PtRbCs (space group P6₃/mmc, #194) / r²SCAN+rVV10 / bulk modulus: 21 GPa
Ruddlesden–Popper Ti₂Sr₃O₇ (space group I4/mmm, #139) / HSE06 hybrid DFT / theoretical E_g^dir: 3.76 eV / theoretical band gap including spin-orbit coupling: 3.47 eV / density ρ: 5.08 g cm⁻³ / formation energy ΔE_cp relative to the most competing phases: -2 meV per atom; vs experiment: optical gap = 3.22 eV (taken as an indirect gap, at an unstated temperature, by photocurrent spectroscopy)